Simulation summary

BaTiO3 in Amm2, +1% biaxial strain in the (001) plane by rigid-ion Morse (force field) (remark: doubtful) => mean atomic volume 13.0 A^3/atom; vs experimental value: unstrained BaTiO3 (Amm2): volume = 12.85 Å³/atom (diffraction)
InTe-II, uniaxial [001] strain of -3% by DFT (PBEsol) => mean atomic volume 28.5 A^3/atom; vs experimental value: unstrained InTe (Fm-3m): volume = 29.22 Å³/atom (diffraction)
monoclinic NaNiSe₂ in C2/c, -2% (001) biaxial strain by PET-OMat-S (machine-learned potential) (remark: doubtful: it relaxed to a cell whose proportions differ from the given one's by over 8%) => mean atomic volume 21.2 A^3/atom
rhombohedral ordered Cd₀.₇₅Hg₀.₂₅Se in R3̄m by DFT (PBEsol) => mean atomic volume 22.4 A^3/atom